Compound	Space group	Method	Result	lab value
Zr2PCl2	#166	r2SCAN+rVV10	ρ 4.56 g/cm³; energy relative to competing phases 70 meV atom⁻¹; atomization energy per atom 5.41 eV per atom; N(EF) 0.48 per eV per atom	-
Li8Y	#139	r2SCAN meta-GGA	volume per atom 22.7 Å³/atom	-
Cs3V5O14	#157	DFT (PBEsol)	volume per atom 18.4 Å³/atom	-
RbSnBi	#187	r2SCAN+rVV10	ρ 5.71 g/cm³; energy relative to competing phases 14 meV atom⁻¹; atomization energy per atom 2.62 eV per atom; N(EF) 0.01 per eV per atom	-
Ba4Ti3SnO12	#160	r2SCAN+rVV10	ρ 6.35 g/cm³; energy relative to competing phases 0 meV atom⁻¹; atomization energy per atom 6.32 eV per atom	-
K2Mo4O13	#168	r2SCAN meta-GGA	volume per atom 14.7 Å³/atom	K2Mo4O13 (P-1): volume = 14.75 Å³/atom (diffraction)
Rb2SbF5	Cmcm	HSE06 hybrid DFT	computed minimum vertical gap between the valence and conduction bands 6.24 eV	-
Rb2Po2O5	#32	HSE06 with spin-orbit coupling	HSE06 Rashba coefficient αR at the CBM 2.21 eV Å; proportion of conduction band edge spin polarization along one axis, HSE06 hybrid functional 86 %; HSE06-calculated overall uniaxial share of spin polarisation at the conduction band edge 60 %; HSE06 VBM valley splitting 0.000 meV; offset of the smallest direct gap above the band gap from the HSE06 hybrid functional with spin-orbit interaction 0.01 eV	-
CaCd2N	#129	DFT (PBE)	volume per atom 19.1 Å³/atom	-
Rb2ZrSnTe4	#15	TASK	TASK-calculated energy separation between the lowest direct gap and the fundamental gap 0.12 eV	-
KCaI3 (potassium calcium iodide)	#62	r2SCAN+rVV10	ρ 3.80 g/cm³; energy relative to competing phases 11 meV atom⁻¹; atomization energy per atom 3.29 eV per atom	KCaI3 (Cmcm): density = 3.81 g/cm³
CoPtCu2Au7O2	#156	r2SCAN+rVV10	volume per atom 14.3 Å³/atom	-
Al9BAsN9	#156	r2SCAN+rVV10	formation energy per atom -1.47 eV per atom	-
Rb2Te5	#12	r2SCAN+rVV10	lowest Γ-point optical vibrational wavenumber 47 cm⁻¹; maximum zone-center phonon frequency with LO-TO splitting 169 cm⁻¹	-
Li2ZnSi	#194	r2SCAN meta-GGA	volume per atom 15.6 Å³/atom	Li2ZnSi (P-3m1): volume = 16.06 Å³/atom (diffraction)
H2O	P42nm	a switching path (energies and Berry phases in r2SCAN+rVV10)	theoretical polarization switching field 131.1 MV/cm	-
KAu3S2	#164	HSE06 hybrid DFT	computed bandgap energy 2.76 eV	-
PdPt2CdGa2	Cmmm	r2SCAN meta-GGA	net spin moment 0.00 μB per atom	-
TiCuSb	#194	r2SCAN meta-GGA	ρ 7.65 g/cm³; energy relative to competing phases 176 meV atom⁻¹; atomization energy per atom 3.90 eV per atom; N(EF) 0.56 per eV per atom	-
Cs3Li2GeAs3	#189	DD-RSH-CAM with spin-orbit coupling	computed smallest vertical gap relative to the band gap Eg, both from DD-RSH-CAM 0.05 eV	-
LiSr2Sn3	#59	DFT (PBE)	net spin moment 0.00 μB per atom	-
TiTeSe	#156	r2SCAN meta-GGA	ρ 5.41 g/cm³; atomization energy per atom 4.23 eV per atom; N(EF) 0.335 per eV per atom	TiTeSe (CdI2 type, P-3m1): density = 5.79 g/cm³ (X-ray diffraction)
BaSbS2F	#4	r2SCAN+rVV10	volume per atom 25.5 Å³/atom	-
InSn2Br5	#140	HSE06 hybrid DFT	computed minimum vertical gap between the valence and conduction bands 3.09 eV	-